DFT results

Calculations on Zr3Mn3Co3SiGe2 [Imm2] with DFT (PBEsol) yield a volume of 13 Å³/atom.
With AM05, we obtain for rhombohedral ordered In0.4Ga0.6Sb0.6As0.4 [R3m, no. 160] a volume of 29 Å³/atom.
Calculations on rock-salt tin telluride (+1% strain applied along the [110] axis) with DFT (PBEsol) yield a volume of 31 Å³/atom. Experimentally, unstrained SnTe (Fm-3m) has a volume of 31.11 Å³/atom (diffraction).
Calculations on monoclinic ordered PbS0.25Se0.5Te0.25 [P2/m, no. 10] ((001) biaxial strain, ε = -0.8%) with HISS+SOC yield a volume of 29 Å³/atom.
Calculations on Mg3BeS4 [R-3m] with DFT (PBEsol) yield a volume of 16 Å³/atom.
Calculations on GeTa2C2Sn [I-4m2] with DFT-LDA yield a volume of 17 Å³/atom.
With r²SCAN+rVV10, we obtain for Ca2TaO4 [I4/mmm] (at 2 GPa) a volume of 13 Å³/atom.
Calculations on cubic GaLi3 [Fm-3m, no. 225] ((110) biaxial strain, ε = -3.6%) with HSE06 hybrid DFT yield a volume of 15 Å³/atom.
Calculations on BeCdPo2 [Pmn21] with HISS+SOC yield a volume of 31 Å³/atom.
With DFT-LDA, we obtain for trigonal HfSSe [P3m1, no. 156] (at a pressure of 2 GPa) a volume of 21 Å³/atom.
Calculations on tetragonal GaMg2Sn [I4/mmm, no. 139] with HISS+SOC yield a volume of 21 Å³/atom.
With PET-OMat-S (machine-learned potential), we obtain for tetragonal ordered Mg0.5Cd0.5GeAs2 [I-4, no. 82] a volume of 26 Å³/atom.